Task: estimate the PBE result for Ge3Si5 (P3m1).
Answer: ΔH_f 0.0 eV per atom

Q: What does PBE give for ilmenite-type ZnSiO3 (R-3) (+1.5% uniaxial strain along [1-100])?
A: The strain energy E_s is 1.853 meV/atom and the uniaxial normal stress (compression negative) is 4.214 GPa.

Task: estimate the LDA result for PdNiGe2 (P21/m) (remark: doubtful: it includes the strain energy of another functional's geometry).
Answer: ΔH_f -0.4 eV per atom

Task: estimate the PBEsol result for Li2FeTe2 (P-4m2) (+1% biaxial strain in the (001) plane) (remark: not the ground state).
Answer: volume 25 Å3/atom

Q: What does MACE-MPA-0+D3(BJ) (machine-learned potential) give for Ge5SiN8 (I-4) (+3% biaxial strain in the (001) plane)?
A: The strain energy E_s is 16.91 meV/atom and the average in-plane normal stress (+ tensile, − compressive) is 8.150 GPa.

Task: estimate the HSE06 result for PrN (Fm-3m).
Answer: largest on-site spin moment 1.887 μB

Q: What does PBE give for In2GaAl5N8 (P3m1) (-1.6% biaxial strain in the (0001) plane)?
A: The lattice strain perpendicular to the (0001) planes is 0.840 %.

Q: What does LDA give for Mo3Mn3IrPt (Pm) (+4.5% biaxial strain in the (001) plane, other dimensions held)?
A: The density of electronic states g(E) within roughly 0.2 eV on either side of the Fermi level is 1.202 states/eV per atom, the strain energy E_s is 101.3 meV/atom and the average in-plane normal stress (+ tensile, − compressive) is 24.64 GPa.

Q: What does PBE give for Ge2SiN4 (Pm) (remark: doubtful)?
A: The harmonic mean of the directional hole effective masses is 1.543 m_e.

Task: estimate the PBEsol result for SnGeSeS3 (P1) (-1.5% uniaxial strain along [001]).
Answer: strain energy E_s 0.655 meV/atom and uniaxial normal stress (compression negative) -0.463 GPa

Q: What does LDA give for Zr3Si5C8 (P-4) (+1.5% biaxial strain in the (100) plane)?
A: The volume is 12 Å3/atom.

Q: What does r2SCAN give for Cs2CdF2Cl2 (P4/mmm) (remark: doubtful: it includes the strain energy of another functional's geometry)?
A: The ΔH_f is -2.3 eV per atom.

Task: estimate the PBE result for YP2 (P6/mmm).
Answer: volume 19 Å3/atom

Task: estimate the MACE-MPA-0 (machine-learned potential) result for SrBaZr2O6 (Pmm2) (remark: without LO-TO splitting).
Answer: highest optical phonon frequency at Γ 746 cm-1

Q: What does WC give for TiO2 (anatase)?
A: The volume is 11 Å3/atom.
Experimentally, it has a volume of 11.17 Å³/atom (diffraction).

Task: estimate the r2SCAN result for CsPbSnBr5 (Fmmm) (remark: doubtful: it includes the strain energy of another functional's geometry).
Answer: ΔH_f -1.4 eV per atom